[DFT-PBEsol] rhombohedral MgZn6S6Se [R3m, rhombohedral]: mh* (harmonic average over directions) = 0.401 m0
[r2SCAN+SOC] orthorhombic HfTa3C4 [Pmmm, orthorhombic]: DOS within ~0.2 eV of EF = 0.301 states/eV per atom
[MS1] tetragonal AuTiZr2 [P4/mmm, tetragonal]: DOS within ~0.2 eV of EF = 0.839 states/eV per atom, avg. Fermi velocity vF = 2.596 10⁵ m/s
[DFT-r2SCAN] orthorhombic PtFrH [Cmcm, orthorhombic]: E_f = -0.31 eV per atom
[DFT-HSE06] monoclinic CsI2 [C2/m, monoclinic]: atomic volume = 59.4 Å3/atom
[DFT-PBEsol] trigonal Cu2Mg2Eu3P4 [P-3m1, trigonal]: net magnetic moment μ = 1.91 μB/atom
[r2SCAN+rVV10] D019 SnFe3: net magnetic moment μ = 1.98 μB/atom; vs observed: saturation moment per atom 1.7 μB (single crystal, 2 K, SQUID magnetometry)
[DFT-r2SCAN] Pb2HgSnSe4 [P2/m]: E_f = -0.45 eV per atom